First-principles data

We ran r2SCAN meta-GGA on orthorhombic UAuSr₂S₅ in Cmc2₁, orthorhombic and found that its density of states at the Fermi level is 0.33 per eV per atom.

When monoclinic Al₂AgTe₃I in Cm, monoclinic is calculated with r2SCAN+rVV10, the conduction-band density-of-states effective mass is 1.2 m₀, the effective DOS Nc (T = 300 K) is 3.3e+19 cm⁻³, the gap to the next-higher conduction band is 0.18 eV, the hole effective mass mp* is 0.68 m₀, the hole DOS effective mass is 1.5 m₀ and the 300 K effective density of valence-band states NV is 4.5e+19 cm⁻³.

We ran r2SCAN meta-GGA on Sm3CoGaS7 in P63 and found that its volume per atom is 21 Å^3/atom.

When tetragonal Zr₄N₅ in I4/m, tetragonal is calculated with r2SCAN meta-GGA, the interband ε2 at 0.5 eV is 25, the interband ε2 at 0.75 eV is 12, the interband ε2 at 1 eV is 3.9, the interband ε2 at 1.25 eV is 2.1, the interband ε2 at 1.5 eV is 2.1 and the interband ε2 at 2 eV is 1.5.

When monoclinic Bi₂Ti₃Zr₂ in C2/m, monoclinic is calculated with r2SCAN meta-GGA, the ρλ figure of merit along the worst transport axis is 64.3 ×10⁻¹⁶ Ω m².

We ran HSE06 hybrid DFT on mercury indium sulfide thiospinel and found that its computed energy gap is 1.4 eV. When it is measured, the band gap is 1.67 eV (10 K, optical transmission).

We ran r2SCAN meta-GGA on monoclinic Sc₃NpB₄O₁₂ in C2, monoclinic and found that its μ_0M_s is 0.21 T.

When orthorhombic cobalt(II) fluoride in Pbcn, orthorhombic is calculated with r2SCAN+U shifted to the HSE06 gap, the refractive index n (λ → ∞) is 1.55, the electronic dielectric constant is 2.39, the optical constant n at 589 nm is 1.56, the long-wavelength refractive-index anisotropy is 0.029, the optical anisotropy Δn (589 nm) is 0.030 and the Vd is 67. Measurements on CoF2 (P42/mnm) find a refractive index of 1.547 (at 589 nm, greatest principal value). Measurements on CoF2 (rutile, P42/mnm) find an electronic permittivity of 2.25 (single crystal, in the basal plane, 300 K, infrared reflectivity).

We ran r2SCAN meta-GGA on CsLiCdO2 in C2/m and found that its hole effective mass along the c axis is 1.9 m₀, its b-axis hole effective mass is 2.3 m₀ and its mh* normal to the bc plane is 9.0 m₀.

When the 121Sb Mössbauer parameters of orthorhombic Ag₅SbSe₄ in Cmc2₁, orthorhombic is calculated with r2SCAN meta-GGA, the isomer shift at Sb nuclei (InSb standard) is -3.86 mm/s, the nuclear quadrupole coupling constant of antimony is 10.07 mm/s, the Sb-site Vzz is -23.0 ×10²¹ V/m² and the asymmetry parameter η of the Sb EFG tensor is 0.20.

When monoclinic Re₂RbCs₃O₈ in C2/m, monoclinic is calculated with r2SCAN meta-GGA, the effective mass of electrons along the crystallographic b axis is 6.1 m₀, the me* (2° from [001]) is 7.5 m₀ and the mn* at 2° to the bc-plane normal is 29 m₀.

When tetragonal PdFe₄Hf₅ in P4/mmm, tetragonal is calculated with r2SCAN meta-GGA, the compression modulus is 153 GPa.

We ran r2SCAN+rVV10 shifted to the HSE06 gap on triclinic C₁₀H₁₄Cl₂MnN₂O₂ in P1̄, triclinic and found that its direct absorption onset at α = 1 μm⁻¹ is 5.61 eV, its computed absorption threshold measured from the band-gap energy is 1.75 eV, its direct absorption onset at α = 10 μm⁻¹ is 5.80 eV, its α_dir(589 nm) is 0.00 per μm and its theoretical maximum power conversion efficiency of a 0.5 μm thick solar cell from direct absorption is 0.0 %.

When triclinic C₃₁H₃₄Co₃O₆P₃ in P1, triclinic is calculated with r2SCAN + spin-orbit coupling, the r2SCAN band gap with spin-orbit coupling is 2.41 eV.

When tetragonal Na₄GeS₄ in P4̄2₁c, tetragonal is calculated with r2SCAN + spin-orbit coupling, the valence-band spin splitting is 0.00 meV and the spin splitting of the conduction band is 0.00 meV.

When infinite-layer CuCaO₂ is calculated with r2SCAN+U, the Ca-site Vzz is -1.08 ×10²¹ V/m², the asymmetry parameter η of the Ca EFG tensor is 0.00, the unsigned quadrupole coupling constant (QCC) of Ca is 1.06 MHz, the max. NQR freq. (Ca) is 0.227 MHz, the Cu-site Vzz is -2.64 ×10²¹ V/m² and the asymmetry parameter η of the Cu EFG tensor is 0.00.